Crystal & Space group & Case & expt. & Method & Remark & Result \\
\hline
X2-scandium oxyorthosilicate & - & under biaxial strain of -0.75% in the (001) plane & - & GW (G0W0@r²SCAN) & - & calculated minimum direct energy gap 7.305 eV \\
V$_4$MnIr$_5$ & P4/mmm & - & - & DFT (PBEsol) & - & length of lattice vector a 2.689 Å; length of lattice vector c 18.33 Å; crystal density 15.28 g cm⁻³; mean NN distance 2.627 Å \\
LaIr$_2$Zn$_2$ & I4/mmm & [100]–[001] shear strain: +5.4% & - & HISS & - & N(E) within ~0.2 eV of E$_F$ 0.285 states/eV per atom; energy difference ΔE with respect to the unstrained lattice 4.377 meV per atom; shearing stress 1.310 GPa \\
MAX-phase Ti$_2$GaC & - & biaxially strained by +3% in the (11$\bar{2}$0) plane, cell otherwise fixed & - & DFT (r2SCAN) & - & N(E) within ~0.2 eV of E$_F$ 0.327 states/eV per atom; energy difference ΔE with respect to the unstrained lattice 25.95 meV per atom; mean in-plane stress (negative in compression) 9.663 GPa \\
ZrRhAu & I4mm & - & - & DFT (r2SCAN) & - & calculated band gap 0.00 eV \\
Ti5W4Ir & P4/mmm & - & - & DFT (r2SCAN) & - & incompressibility 210 GPa \\
GdAgS$_2$ & R$\bar{3}$m & - & GdAgS2 (P21): volume 22.65 Å³/atom (diffraction) & DFT (r2SCAN) & - & mean atomic volume 21.7 Å3/atom \\
AlPSnS & P3m1 & - & - & PET-OMAD-S+D3(BJ) (machine-learned potential) & - & mean atomic volume 22.3 Å3/atom \\
InMnVF$_6$ & P312 & - & - & PBEsol+SOC & - & calculated band gap 0.00 eV \\
ScBiO$_3$ & Cc & uniaxial strain ε = -0.75% along [001] & unstrained ScBiO3 (C2): volume 13.73 Å³/atom (diffraction) & DFT (PBEsol) & - & mean atomic volume 13.5 Å3/atom \\
NiGa$_2$ & P4/mmm & - & - & hybrid DFT (HSE06) & doubtful: it includes the strain energy of another functional's geometry & ΔE$_f$ -0.33 eV per atom \\
Ta$_2$Ag$_9$Ni & P4/mmm & - & - & hybrid DFT (HSE06) & doubtful & maximum local spin moment 1.786 Bohr magnetons \\
Ni7Pd2 & P-31m & - & - & MACE-MPA-0 (machine-learned potential) & - & ΔE$_f$ 0.06 eV per atom \\
Cs$_2$TlCl$_5$ & I4mm & - & - & r²SCAN0 & - & calculated minimum direct energy gap 4.628 eV \\
ZrTaNb & P3m1 & - & - & DFT (PBEsol) & - & mean atomic volume 18.9 Å3/atom \\
MgLuNi$_2$P$_2$ & P$\bar{3}$m1 & - & - & DFT (r2SCAN) & - & mean atomic volume 15.2 Å3/atom \\
Mg$_2$Sn$_2$PAs$_3$ & Cc & - & - & MACE-MPA-0 (machine-learned potential) & - & transverse acoustic velocity v$_T$ in polycrystalline form 1.854 km/s; Debye temperature derived from elastic moduli 205.9 K \\
monoclinic CaTiP2O8 & C2/m, #12 & +1.2% (100) biaxial strain & - & DFT (PBEsol) & - & median of the energy distribution of optical transitions 8.064 eV; energy difference ΔE with respect to the unstrained lattice 1.797 meV per atom; mean in-plane stress (negative in compression) 2.268 GPa \\
TmAuGe & P6$_3$mc & - & - & DFT (PBEsol) & - & ΔE$_f$ -0.80 eV per atom \\
Zr5Se6Te4 & P-3m1 & - & - & r²SCAN+rVV10 & - & mean atomic volume 27.7 Å3/atom \\
Al$_2$Ti$_2$O$_7$ & C2/c & - & - & DFT (PBEsol) & - & conduction-band effective mass 2.47 m₀ \\
GdAgO$_2$ & R$\bar{3}$m & - & - & hybrid DFT (HSE06) & - & maximum local spin moment 6.839 Bohr magnetons \\
Fe2CoPt2Ni3 & Pmmm & at 4 GPa & - & DFT (r2SCAN) & - & length of lattice vector a 3.620 Å; cell parameter along the b axis 3.677 Å; length of lattice vector c 7.258 Å; crystal density 12.67 g cm⁻³; mean NN distance 2.559 Å; shortest Co nearest-neighbour distance 2.556 Å \\
Nb8Tl & I4/mmm & - & - & DFT (PBEsol) & - & lowest zone-center optical phonon frequency (negative if imaginary) 78.54 cm-1 \\
cubic antiperovskite Sr$_3$SnO & - & [110]–[001] shear strain: +4.5% & - & DFT (PBEsol) & - & energy difference ΔE with respect to the unstrained lattice 6.876 meV per atom; shearing stress 1.859 GPa \\
In2AlGa2P4As & Cm & - & - & DFT (r2SCAN) & - & conduction-band effective mass 0.12 m₀ \\
Mg$_2$ZnAs$_2$ & Ibam & uniaxial strain ∥ [001]: +3%, transverse dimensions constant & - & hybrid DFT (HSE06) & doubtful: the gap is so narrow that the bands may be crossed or inverted & calculated minimum direct energy gap 0.148 eV \\
Mg$_2$Cd$_3$SeTe$_4$ & I4mm & - & - & DFT (PBEsol) & - & N(E) within ~0.2 eV of E$_F$ 0.282 states/eV per atom \\
Sn$_7$S$_6$Se & R$\bar{3}$ & under biaxial strain of +1.5% in the (11$\bar{2}$0) plane & - & DFT (r2SCAN) & - & energy difference ΔE with respect to the unstrained lattice 2.931 meV per atom; mean in-plane stress (negative in compression) 1.241 GPa \\
FeCoC & P2/m & parallel spin configuration & - & hybrid DFT (HSE06) & - & maximum local spin moment 2.593 Bohr magnetons \\
Ti$_3$MoC$_3$N & R3m & - & - & DFT (r2SCAN) & - & N(E) within ~0.2 eV of E$_F$ 0.364 states/eV per atom \\
AgSnGe2Te4 & P2/m & +1.5% uniaxial strain along [010] & - & DFT (r2SCAN) & - & calculated band gap 0.00 eV \\